Simulation summary

Zn5Se4Te [R3m] by PET-OMAD-S (machine-learned potential) → mean atomic volume 23.5 Å³ per atom
Ge6S5Se [P-3m1] by r²SCAN → mean atomic volume 20.0 Å³ per atom
Al2Te5 [I4/m] by r²SCAN → mean atomic volume 33.2 Å³ per atom
Zn4Hg4Se5S3 [P1] by vdW-DF3-opt1 → mean atomic volume 24.3 Å³ per atom
ordered Mg0.25Zn0.75O [Cmmm], -2.4% uniaxial strain along [100] by r²SCAN → mean atomic volume 9.6 Å³ per atom
InGaAl4P6 [P3m1] by r²SCAN → mean atomic volume 21.3 Å³ per atom
AlBNP [P3m1], +1.5% biaxial strain in the (0001) plane by PET-OMAD-S (machine-learned potential) → mean atomic volume 11.7 Å³ per atom
GaIr2Sr2Ge [P4mm] by HSE → mean atomic volume 23.5 Å³ per atom
Y2Ni2Sn [Immm] by r²SCAN → mean atomic volume 19.8 Å³ per atom
GaSc3O [Pm-3m] by HSE → mean atomic volume 16.3 Å³ per atom
TcPd2PtO6 [Cmmm] by r²SCAN → mean atomic volume 11.2 Å³ per atom
YScAl2N4 [C2/m], +1.5% biaxial strain in the (001) plane by GGA-PBEsol → mean atomic volume 10.7 Å³ per atom
InAs [Cmc21] by r2SCANh → mean atomic volume 28.2 Å³ per atom [expt.: InAs (F-43m): volume 27.79 Å³/atom (diffraction)]
SrZnPd4 [Cmmm] by vdW-DF2 → mean atomic volume 20.6 Å³ per atom
SnHfPb2O6 [R3] by GGA-PBEsol → mean atomic volume 16.6 Å³ per atom
TaAgCs2Se4 [Fddd], +2% uniaxial strain along [010] by optPBE-vdW → mean atomic volume 36.7 Å³ per atom